Computed values

fluorite-type titanium hydride, 4 GPa; GGA-PBE; volume 7.0 Å³/atom; vs expt.: TiH2 (Fm-3m) at ambient pressure: volume 7.42 Å³/atom (diffraction)
LuNi2Ga2 (space group I4/mmm); PET-OMat-S (machine-learned potential); volume 15.9 Å³/atom
NbTiCN (space group P3m1); GGA-PBEsol; volume 10.6 Å³/atom
RuCu2Al (space group F-43m); GGA-PBEsol; volume 12.5 Å³/atom
rock-salt hafnium monoboride (space group Fm-3m); SevenNet-l3i5 (machine-learned potential); volume 14.1 Å³/atom
Ta2WCu (space group P4/mmm); GGA-PBEsol; volume 15.7 Å³/atom
delafossite CuGaO2 (space group R-3m), -1% biaxial strain in the (0001) plane; PET-OMAD-S (machine-learned potential); volume 10.7 Å³/atom; vs expt.: unstrained CuGaO2 (R-3m): volume 11.32 Å³/atom (diffraction)
bct indium; PET-OMAD-S (machine-learned potential) (remark: doubtful: it relaxed to a cell whose proportions differ from the given one's by over 8%); volume 25.6 Å³/atom; vs expt.: volume 26.02 Å³/atom (diffraction)
B2AsN (space group P-4m2); GGA-PBE; volume 9.7 Å³/atom
cubic lithium antimonide, uniaxial strain ε = -1% along [111]; r²SCAN; volume 17.2 Å³/atom; vs expt.: unstrained Li3Sb (Fm-3m): volume 17.75 Å³/atom (diffraction)
rock-salt lithium chloride (space group Fm-3m); SevenNet-0 (machine-learned potential); volume 16.9 Å³/atom; vs expt.: volume 17.00 Å³/atom (diffraction)
rutile-type silica, 8 GPa; BKS (force field); volume 7.5 Å³/atom; vs expt.: SiO2 (P42/mnm) at ambient pressure: volume 7.77 Å³/atom (300 K, diffraction)
moissanite-6H (silicon carbide), uniaxial strain ε = +1.5% along [0001]; PBE+D3(BJ); volume 10.5 Å³/atom; vs expt.: unstrained SiC (6-layer polytype, P63mc): volume 10.36 Å³/atom (diffraction)
rhombohedral potassium niobate (space group R3m), -2.25% (0001) biaxial strain; PET-MAD-S 1.6+D3(BJ) (machine-learned potential); volume 12.5 Å³/atom; vs expt.: unstrained KNbO3 (P4mm): volume 12.98 Å³/atom (diffraction)
InBSb2 (space group P-4m2); LAK; volume 27.4 Å³/atom
AgMo (space group Cmme); GGA-PBEsol; volume 16.0 Å³/atom